monoclinic YSc3O8 (space group Cm), (010) in-plane biaxial strain of -0.8%
functional: r²SCAN+D3(BJ)-ATM
average high-frequency dielectric constant: 4.333
orientationally averaged refractive index in the long-wavelength limit: 2.082

monoclinic Na4H2O2BrCl (space group Pm)
functional: EV93
average high-frequency dielectric constant: 2.408
orientationally averaged refractive index in the long-wavelength limit: 1.552

orthorhombic CaBiO2I (space group Cmcm)
functional: GGA-PBEsol
average high-frequency dielectric constant: 5.392
orientationally averaged refractive index in the long-wavelength limit: 2.322

Cs2Rb2HFBr2 (space group P2/m)
functional: r²SCAN+D3(BJ)
average high-frequency dielectric constant: 2.499
orientationally averaged refractive index in the long-wavelength limit: 1.581

trigonal ZnSnTeO6 (space group P312)
functional: PBEsol+D3(BJ)+U
average high-frequency dielectric constant: 4.230
orientationally averaged refractive index in the long-wavelength limit: 2.057
n_e − n_o: -0.130

AgInGeO4 (space group I-4)
functional: GGA-PBEsol
remark: doubtful
average high-frequency dielectric constant: 4.417
orientationally averaged refractive index in the long-wavelength limit: 2.102

SnGe3O8 (space group Immm)
functional: r²SCAN+D3(BJ)
average high-frequency dielectric constant: 4.098
orientationally averaged refractive index in the long-wavelength limit: 2.024

Li2ZnGeTe4 (space group I-42m)
functional: r²SCAN
remark: doubtful
average high-frequency dielectric constant: 7.361
orientationally averaged refractive index in the long-wavelength limit: 2.713

monoclinic ordered Sn0.25Ge0.75Se2 (space group C2)
functional: GGA-PBEsol
remark: doubtful
average high-frequency dielectric constant: 8.163
orientationally averaged refractive index in the long-wavelength limit: 2.857

rhombohedral NaLi2Ac3Sb3H3 (space group R3)
functional: AK13
average high-frequency dielectric constant: 9.302
orientationally averaged refractive index in the long-wavelength limit: 3.050

monoclinic BiGaO3 (space group Cm)
functional: AK13
average high-frequency dielectric constant: 4.614
orientationally averaged refractive index in the long-wavelength limit: 2.148

monoclinic HfSe2 (space group P21/c)
functional: GGA-PBEsol
remark: doubtful
average high-frequency dielectric constant: 14.92
orientationally averaged refractive index in the long-wavelength limit: 3.863
measured: HfSe2 (P-3m1): electronic permittivity = 7.25 (in the basal plane, FTIR micro-reflectance), refractive index = 2.84

rhombohedral Mg3CdTe3S (space group R3m)
functional: r²SCAN
average high-frequency dielectric constant: 5.260
orientationally averaged refractive index in the long-wavelength limit: 2.293
n_e − n_o: -0.046

triclinic Cd2Mg3ZnTe6 (space group P1)
functional: GGA-PBEsol
average high-frequency dielectric constant: 7.023
orientationally averaged refractive index in the long-wavelength limit: 2.650

triclinic MgZnGeSeS3 (space group P1)
functional: r²SCAN
average high-frequency dielectric constant: 5.317
orientationally averaged refractive index in the long-wavelength limit: 2.306

trigonal MgCd2Zn3Se6 (space group P3m1)
functional: GGA-PBEsol
remark: doubtful
average high-frequency dielectric constant: 7.030
Tr(κ_L)/3 at room temperature: 5.067 W/m·K
lattice thermal conductivity κ_⊥ (normal to c) at room temperature: 5.679 W/m·K
c-axis phonon thermal conductivity κ_ph at room temperature: 3.845 W/m·K
lattice thermal conductivity (κ_xx + κ_yy + κ_zz)/3 at room temperature with one isotope per element: 5.213 W/m·K
orientationally averaged refractive index in the long-wavelength limit: 2.651